Computed values

DFT (r2SCAN) run on Sn2Hg3Ag3 (space group Pmm2) (remark: doubtful: it includes the strain energy of another functional's geometry) finished: energy of formation = 0.14 eV per atom
PET-OMat-S (machine-learned potential) run on FeNi (space group C2/m), +3% uniaxial strain along [010], other dimensions held finished: energy relative to the unstrained cell = 8.039 meV/atom, uniaxial stress, positive in tension = 7.275 GPa
B3LYP run on AlScLa2O6 (space group P4/mmm), at 8 GPa finished: calculated band gap = 4.87 eV
DFT (r2SCAN) run on CdCaCl4 (space group C2/m) finished: mean electron mass = 0.49 electron masses
DFT (r2SCAN) run on GaSr2SbO6 (space group P4/mmm) finished: calculated smallest direct gap = 2.034 eV
MEAM (force field) run on Ni3Pt (space group C2/m), +1% uniaxial strain along [010] finished: energy relative to the unstrained cell = 0.870 meV/atom, uniaxial stress, positive in tension = 2.213 GPa
DFT-PBE run on SiGa (space group F-43m) finished: density of states within about 0.2 eV of the Fermi level = 0.564 states/eV per atom, mean Fermi velocity = 7.822 10⁵ m/s
SevenNet-l3i5 (machine-learned potential) run on Sn2Mo (space group P6222), +0.8% biaxial strain in the (0001) plane (remark: doubtful: it relaxed to a cell whose proportions differ from the given one's by over 8%; without LO-TO splitting) finished: top optical phonon = 185 cm⁻¹
DFT-PBEsol run on Tl3AsS3 (space group R3m), +6.75% shear strain between [0001] and [11-20] finished: mean distance to the nearest neighbour = 2.576 Å, shortest distance from S to its first shell of neighbours = 2.268 Å, longest distance from S to its first shell of neighbours = 2.270 Å
DFT (LDA) run on rock-salt ZrC (space group Fm-3m) (remark: without LO-TO splitting) finished: top optical phonon = 446 cm⁻¹ [experimental value: zone-centre TO phonon = 13 THz (zone-centre optical mode, TO and LO not distinguished)]
DFT-PBEsol run on GaFe3O6 (space group R3), +1% biaxial strain in the (0001) plane finished: largest spin moment on one atom = 4.002 μB
DFT (LDA) run on Ga5CoLu (space group P4/mmm), -3% uniaxial strain along [001] finished: calculated band gap = 0.00 eV [experimental value: unstrained Ga5CoLu (P4/mmm): band gap = 0 eV (a metal, no gap)]
DFT (LDA) run on Se (space group P3121) finished: volume = 22.9 Å³ per atom [experimental value: volume = 26.10 Å³/atom (diffraction)]
DFT-PBE run on ZrHfSi2O8 (space group C2/m) finished: energy of formation = -2.87 eV per atom
MACE-MPA-0 (machine-learned potential) run on β-SiC finished: Vickers hardness (empirical estimate) = 24.01 GPa, longitudinal speed of sound in a polycrystal = 11.66 km/s, transverse speed of sound in a polycrystal = 7.099 km/s, elastic Debye temperature = 1065 K [experimental value: microindentation hardness = 25.5 GPa (β), longitudinal speed of sound = 11.2 km/s (cubic), Debye temperature = 1200 K (3C, quoted as acoustic-phonon Debye temperature, approximate); SiC (phase not stated): transverse speed of sound = 7.2 km/s (ceramic, armour-grade tile, density 3.155 g/cm3, ultrasonic)]
SevenNet-l3i5 (machine-learned potential) run on gamma-CuTi finished: volume = 14.4 Å³ per atom [experimental value: volume = 14.22 Å³/atom (diffraction)]